DFT results

With r²SCAN+U+rVV10, we obtain for C10H18MnN4O10 (C2/m) (remark: without LO-TO splitting) a maximum zone-center phonon frequency (no LO-TO splitting) of 3482 cm⁻¹.
Calculations on AgFeCr2O8 (P-3m1) with r²SCAN+U (remark: has imaginary modes; without LO-TO splitting) yield a maximum zone-center phonon frequency (no LO-TO splitting) of 1024 cm⁻¹.
With r²SCAN+U, we obtain for MgCoO3 (P-1) (remark: without LO-TO splitting) a maximum zone-center phonon frequency (no LO-TO splitting) of 687 cm⁻¹.
Calculations on NH4Fe(HPO3)2 (P6_3mc) with r²SCAN+U+rVV10 (remark: has imaginary modes; without LO-TO splitting) yield a maximum zone-center phonon frequency (no LO-TO splitting) of 3472 cm⁻¹.
Calculations on Cu5MnF12 (C2/m) with PBEsol+U (remark: without LO-TO splitting) yield a maximum zone-center phonon frequency (no LO-TO splitting) of 530 cm⁻¹.
With r²SCAN+rVV10, we obtain for C5H9N2NaO6 (P-1) (remark: without LO-TO splitting) a maximum zone-center phonon frequency (no LO-TO splitting) of 3629 cm⁻¹.
Calculations on AuSb2H4F16 (P-1) with r²SCAN+rVV10 (remark: without LO-TO splitting) yield a maximum zone-center phonon frequency (no LO-TO splitting) of 3263 cm⁻¹.
With r2SCAN, we obtain for La2CuTiO6 (P2_1/c) (remark: without LO-TO splitting) a maximum zone-center phonon frequency (no LO-TO splitting) of 691 cm⁻¹.
With r²SCAN+rVV10, we obtain for KCrP2Se7 (C2) (remark: has imaginary modes; without LO-TO splitting) a maximum zone-center phonon frequency (no LO-TO splitting) of 462 cm⁻¹.
With r2SCAN, we obtain for wurtz-stannite Li2CdGeS4 (remark: without LO-TO splitting) a maximum zone-center phonon frequency (no LO-TO splitting) of 415 cm⁻¹.
Calculations on tetragonal LaVO4 with r2SCAN (remark: without LO-TO splitting) yield a maximum zone-center phonon frequency (no LO-TO splitting) of 883 cm⁻¹. When LaVO4 (P21/c) is measured, the highest zone-centre phonon is 882 cm⁻¹ (single crystal, polarized Raman).
Calculations on Cu(O2)F (C222_1) with r²SCAN+rVV10 (remark: without LO-TO splitting) yield a maximum zone-center phonon frequency (no LO-TO splitting) of 1192 cm⁻¹.
Calculations on Ba3GeO5 (P-43m) with r2SCAN (remark: without LO-TO splitting) yield a maximum zone-center phonon frequency (no LO-TO splitting) of 745 cm⁻¹.
Calculations on CeFe2Si2 (I4/mmm) with r2SCAN (remark: without LO-TO splitting) yield a maximum zone-center phonon frequency (no LO-TO splitting) of 357 cm⁻¹.
With r²SCAN+rVV10, we obtain for BaLaMnSe4 (Cmcm) (remark: has imaginary modes; without LO-TO splitting) a maximum zone-center phonon frequency (no LO-TO splitting) of 290 cm⁻¹.
With r²SCAN+U, we obtain for Mg3Ni3PdO8 (R-3m) (remark: without LO-TO splitting) a maximum zone-center phonon frequency (no LO-TO splitting) of 589 cm⁻¹.